Zn4S2SeTe [Pmm2], neutral Se-on-Te antisite, 32-atom cell, from the pure elements by HSE06 (remark: doubtful: it includes the strain energy of another functional's geometry) => formation energy -0.8 eV
rock-salt gallium monotelluride [Fm-3m] by LDA => density of states within about 0.2 eV of the Fermi level 0.418 states/eV per atom, mean Fermi velocity 11.00 10⁵ m/s
arsenic(II) sulfide [C2/m], Br at the S position, sublattice concentration 1/24 by rVV10 => lattice constant a 13.00 Å, lattice constant b 3.507 Å, lattice constant c 4.366 Å, mean distance from the doped site to its 2 nearest neighbours 2.711 Å, change in volume per atom 1.377 %
Ge1 Sb1 Te1 [Pnna], two-dimensional crystal, N = 2 layers by rev-vdW-DF2 => cleavage energy 0.4 J/m2
Al7 Cu5 Zr1 [C2] by r²SCAN => lattice constant a 9.929 Å, lattice constant b 8.507 Å, lattice constant c 5.055 Å
Pb1 Pd2 [Pnma] by PET-MAD-S 1.6 (machine-learned potential) => elastic Debye temperature 154.1 K
Mg2 Sb3 Sr2 [P-1], neutral Sr-site vacancy (11-fold site), 28-atom simulation cell, with respect to the elemental phases by PET-OMat-S (machine-learned potential) => formation energy 3.4 eV
alpha-trizinc divanadate, P at the Zn position (site 1 of 2), sublattice concentration 1/6 by N12 => substitution energy 2.3 eV
Ga2AlN3 [P-4m2] by HSE06 => computed widest gap near the Fermi level 3.741 eV, computed gap between filled and empty levels 3.741 eV; vs measured: Ga2AlN3 (alloy, P63mc): band gap = 4.09 eV (film, photoluminescence peak)
Ag2SbS3 [Imm2] by PET-MAD-S 1.6 (machine-learned potential) => bulk modulus 44 GPa
wolframite InTaO4 [P2/c], Ir substituting for Ta, 1 in 4 by r²SCAN => substitution energy 9.1 eV
Al1 Ga5 P4 Sb2 [Pmm2], Ge at the P position (next to 4 Ga), sublattice concentration 1/8 by rev-vdW-DF2 (remark: doubtful) => net spin moment of the cell 0.116 μB, largest spin moment on one atom 0.017 μB
Ca1 Cl1 O1 [C2/m], two-dimensional crystal, 1-layer by r²SCAN+D3(BJ) (remark: doubtful) => mean electron effective mass 0.84 m_e
Nb3AsTe3 [P63/m], Ge substituting for As, 1 in 6 by r²SCAN => density of states within about 0.4 eV of the Fermi level 0.410 states/eV per atom
Sb1 Si1 Te2 Y4 [P2/m], neutral Te-site vacancy (site 1 of 2), 32-atom simulation cell, with respect to the elemental phases by GGA-PBEsol => formation energy 3.8 eV
At1 H4 N1(110) slab [P-43m], t_film = 6.2 Å by HSE06 => surface energy 0.1 J/m2
Cs1 F6 Na1 Pb1 [P312] by SevenNet-0 (machine-learned potential) => shear modulus (Hill average) 8.15 GPa, Young's modulus (Hill average) 20.94 GPa, elastic constant C11 33.53 GPa, elastic constant C12 15.19 GPa, elastic constant C13 9.00 GPa, elastic constant C33 19.71 GPa
Ag1 Al4 Ni3(110) slab [P4/mmm], t_film = 4.1 Å by SevenNet-l3i5 (machine-learned potential) => surface energy 1.3 J/m2
Ag2 Ba1 Ge1 S4(100) slab [I222], t_film = 10.0 Å by HSE06 (remark: doubtful: a label or description may not fit the structure that was computed) => computed smallest direct gap 2.168 eV
Al1 Co1 Ni1 Ru1(100) slab [I-4m2], t_film = 3.6 Å by HSE06 => net magnetic moment 1.0 μB/atom
Al2 Ga2 N1 P3 [P3m1], C at the P position (next to 1 Al and 3 Ga), 8.33% C-doped by LDA => computed gap between filled and empty levels 0.000 eV
Ag2 Fe1 La5(010) slab [Pbam], t_film = 18.3 Å by MS-PBEl (remark: doubtful: it includes the strain energy of another functional's geometry) => surface energy 0.7 J/m2
Mg1 O6 Si2 Zn1(001) slab [C2/c], t_film = 5.0 Å by HISS => ionization energy 7.7 eV
Mo4 Ni3 [Cmmm], Pb at the Mo position (15-fold site), sublattice concentration 1/16 by GGA-PBEsol => density of states within about 0.4 eV of the Fermi level 1.116 states/eV per atom
Al1 Cd1 Cu1 Hg1 Se4 [I-4] by HSE06 => formation energy -0.7 eV/atom
trititanium aluminide(100) slab [Pmmn], t_film = 9.2 Å by r²SCAN+rVV10 => work function 4.5 eV
Ag2 Al1 B1 O4(100) slab [I-4], t_film = 12.0 Å by optPBE-vdW => computed band gap 1.0 eV
tetragonal iron hemiboride [I4/mcm], O at the B position, 25% O-doped by GGA-PBEsol => density of states within about 0.4 eV of the Fermi level 0.796 states/eV per atom, spin polarisation near the Fermi level -34.26 %, net spin moment of the cell 16.63 μB, largest spin moment on one atom 2.104 μB
Li4 O1 S1 [P4/mmm] by optB88-vdW (remark: doubtful: the cell and its end members may not have kept one structure) => energy of mixing from Li2S and Li2O in the Fm-3m structure 121.1 meV/atom
Pt5 W1 Zn4(110) slab [P4/mmm], t_film = 7.9 Å by HSE06 (remark: doubtful: it includes the strain energy of another functional's geometry) => surface energy 2.0 J/m2
Au1 In1 Te2 [Pbcn], neutral Te-on-Au antisite defect, 32-atom simulation cell, with respect to the elemental phases by r²SCAN+D3(BJ)-ATM (remark: doubtful) => formation energy 0.6 eV
sodium aurate [P21/m], Li at the Na position, sublattice concentration 1/8 by GGA-PBEsol => lattice constant a 3.559 Å, lattice constant b 5.871 Å, lattice constant c 5.858 Å, mean distance from the doped site to its 6 nearest neighbours 2.397 Å, change in volume per atom -1.948 %